Ca2AgGa (space group P4/mmm) was studied in HSE06, where its V/N equals 25.4 Å³/atom. Within vdW-DF3-opt1, Sr2ScSbO6 (space group Fm-3m) is found to have a V/N of 13.1 Å³/atom. Mg2As2S4BrCl (space group Cm) was studied in HSE06, where its V/N equals 22.7 Å³/atom. NaCaLuH6 (space group P-6) (under biaxial strain of -1.5% in the (0001) plane) was studied in PET-OMat-S (machine-learned potential), where its V/N equals 10.6 Å³/atom. AgAlTe2 (space group P3m1) was studied in PET-OMAD-S (machine-learned potential), where its V/N equals 26.2 Å³/atom. In experiments on AgAlTe2 (I-42d), the volume is 29.31 Å³/atom (diffraction). Cu5Ge (space group R32) (under biaxial strain of +2.4% in the (0001) plane) was studied in r²SCAN-L, where its V/N equals 12.7 Å³/atom. MgWS4 (space group P2/c) (-1.5% biaxial strain in the (100) plane) was studied in PBEsol, where its V/N equals 19.8 Å³/atom. Within vdW-DF, NiAl2 (space group Fm-3m) is found to have a V/N of 16.0 Å³/atom. AgSnF6 (space group P-1) (under biaxial strain of +1.5% in the (001) plane) was studied in PBEsol (remark: doubtful: two programs disagree under PBEsol), where its V/N equals 15.7 Å³/atom. In experiments on unstrained AgSnF6 (P-1), the volume is 14.73 Å³/atom (diffraction). RbNaHgF6 (space group P312) was studied in HSE06, where its V/N equals 19.9 Å³/atom. Within r2SCAN, LuSeO3F (space group P21/m) is found to have a V/N of 16.0 Å³/atom. Within LDA, BaIrNiAg (space group R3m) is found to have a V/N of 21.2 Å³/atom. Within HSE06, Be2Zn3SSe4 (space group R3m) (at a pressure of 4 GPa) is found to have a V/N of 19.1 Å³/atom. Within r2SCAN, MgLaAg2 (space group R-3m) is found to have a V/N of 24.1 Å³/atom. TiTa2Nb5 (space group I4/mmm) was studied in r²SCAN+SOC, where its V/N equals 17.9 Å³/atom. Within PET-OMAD-S+D3(BJ) (machine-learned potential), CdHgZn5S7 (space group R3m) is found to have a V/N of 20.2 Å³/atom. MgHf3As4 (space group Pm-3m) was studied in HISS, where its V/N equals 19.7 Å³/atom. Within LDA, ferroelectric LiTaO3 (space group R3c) is found to have a V/N of 10.2 Å³/atom. In experiments on it, the volume is 10.56 Å³/atom (diffraction). Within PBEsol+D3, Cs4AuCuAs2 (space group C2/m) (at a pressure of 2 GPa) is found to have a V/N of 30.0 Å³/atom. SrMgCu2Si2 (space group P-3m1) was studied in HSEsol, where its V/N equals 18.0 Å³/atom. Cd2Hg3STe4 (space group Cm) (-2.4% [010] uniaxial strain) was studied in PET-MAD-S 1.6+D3(BJ) (machine-learned potential), where its V/N equals 32.4 Å³/atom. Within MS1, KTlH2Cl4 (space group I422) is found to have a V/N of 25.2 Å³/atom. Sc2InAlN4 (space group C2/m) was studied in PBEsol, where its V/N equals 10.8 Å³/atom. MgZn3O4 (space group P-4m2) was studied in vdW-DF2, where its V/N equals 12.9 Å³/atom.